We ran MACE-MPA-0 (machine-learned potential) on HfAuGa (P-6m2) and found that its mean atomic volume is 18 Å3/atom.

When tetragonal Zr$_{2}$PbSiO$_{8}$ (I-4m2, tetragonal) is calculated with mBJ (remark: doubtful), the effective mass of electrons is 1.20 m_0.

When the (010) surface plane of orthorhombic SrSnS$_{3}$ (Pnma, orthorhombic) (5.8 Å thick film) is calculated with PBEsol, the valence band maximum below the vacuum level is 6.1 eV.

When orthorhombic InGa$_{4}$P$_{5}$ (Imm2, orthorhombic) is calculated with HSE06@PBE, the computed band-gap energy is 2.0 eV.

We ran PBE on a (100)-cut slab of PtPd (slab thickness ca. 9 Å, Miller indices {111} in the underlying cubic lattice, Co substitution at the outermost Pd positions) and found that its magnetization M is 0.8 Bohr magnetons per atom.

We ran PET-OMat-S (machine-learned potential) on a neutral vacancy on the Zr sublattice in Ruddlesden-Popper Ba$_{2}$ZrO$_{4}$ (35-atom simulation cell, with respect to the elemental phases) and found that its energy of formation is 15.2 eV.

We ran LDA on neutral interstitial Li in monoclinic Pb$_{5}$S$_{4}$Se (C2/m, monoclinic) (30-atom simulation cell, with respect to the elemental phases) and found that its energy of formation is -0.3 eV.

When TaNbCN (Pmm2) is calculated with PBEsol, the DOS within ~0.2 eV of E$_{F}$ is 0.382 states/eV per atom.

We ran PBE on a Pb-on-Ga substitution (next to 1 Al and 3 Se) in a sheet of Al$_{4}$Ga$_{2}$Te$_{3}$Se$_{3}$ (25% Pb doping) (remark: doubtful) and found that its valence band maximum below the vacuum level is 4.0 eV.

We ran PBE on a neutral Mg vacancy in MgTe (F-43m) (32-atom cell) (remark: doubtful) and found that its total spin magnetic moment of the cell is 0.244 μB and its largest local magnetic moment (spin contribution) is 0.024 μB.

We ran r2SCAN on a neutral P self-interstitial in hexagonal NaSnP (P6$_{3}$mc, hexagonal) (24-atom simulation cell, with respect to the elemental phases) and found that its energy of formation is 1.7 eV.

We ran WC on the (11-20) surface plane of trigonal Sn$_{2}$SiGe$_{3}$ (P3m1, trigonal) (H-capped slab of thickness 6.4 Å) and found that its electron affinity χ is 3.5 eV.

When the (010) surface plane of orthorhombic Mg$_{4}$CdO$_{5}$ (Immm, orthorhombic) (6.6 Å thick film) is calculated with PBE+D3, the electron affinity χ is 2.7 eV.

We ran PBE on the (11-20) surface plane of rhombohedral Hg$_{2}$SeTe (R3m, rhombohedral) (4.5 Å thick film) and found that its computed band-gap energy is 1.2 eV.

We ran r2SCAN on the (110) surface plane of tetragonal LaPt$_{2}$Si$_{2}$ (P4/nmm, tetragonal) (4.3 Å thick film) and found that its E$_{surf}$ is 1.4 J m⁻².

When the (010) surface plane of orthorhombic zirconia (Pca2$_{1}$, orthorhombic) (15.3 Å thick film) is calculated with MACE-MPA-0 (machine-learned potential), the E$_{surf}$ is 1.4 J m⁻². Experimentally, ZrO2 (monoclinic, P21/c) has a mean surface energy of 1.9 J/m² (surface enthalpy, derived from calorimetric data).

We ran PBE on galena (lead sulfide) (Fm-3m, cubic) and found that its longitudinal sound velocity v$_{l}$ (polycrystalline) is 3.575 km/s, its shear sound speed (polycrystalline) is 2.034 km/s and its θ$_{D}$ from the mean sound velocity is 224.2 K. When it is measured, the longitudinal speed of sound is 3460 m/s (NaCl type), the transverse speed of sound is 1910 m/s (NaCl type) and the Debye temperature is 227 K (cubic, single crystal).

When GeCrTe3 (R-3) is calculated with MACE-MPA-0+D3(BJ) (machine-learned potential), the mean atomic volume is 27 Å3/atom. In experiments on it, the volume is 27.36 Å³/atom (270 K, diffraction).

When CdSnSeTe (R3m) is calculated with PBEsol, the DOS within ~0.2 eV of E$_{F}$ is 0.190 states/eV per atom and the average Fermi velocity is 5.367 10⁵ m/s.

We ran rev-vdW-DF2 on CdI2-type iron(II) bromide (P-3m1, trigonal) and found that its mean atomic volume is 24 Å3/atom. Experimentally, it has a volume of 25.63 Å³/atom (293 K, diffraction).

When the (001) surface of In2O3 (C2/c) (7.9 Å film) is calculated with r2SCAN (remark: doubtful: it includes the strain energy of another functional's geometry), the E$_{surf}$ is 1.0 J m⁻².

We ran PBE+D3(BJ) on a 2D slab of rhombohedral AuGaS$_{2}$ (R3m, rhombohedral) (1L) and found that its DOS within ~0.2 eV of E$_{F}$ is 0.192 states/eV per atom.

We ran PBEsol on an In-on-Sn substitution (site 2 of 3) in orthorhombic Sn$_{3}$Si$_{5}$ (Amm2, orthorhombic) (substitution level 1/12) and found that its lattice parameter along the a axis is 4.000 angstrom, its b-axis lattice constant is 8.347 angstrom, its lattice constant c is 11.88 angstrom, its average distance from the impurity site to the 4 nearest atoms is 2.637 angstrom and its ΔV$_{atom}$/V$_{atom}$ is -0.440 %.

We ran SevenNet-l3i5 (machine-learned potential) on orthorhombic IrCo$_{2}$Ag (Pmmm, orthorhombic) and found that its mean atomic volume is 14 Å3/atom.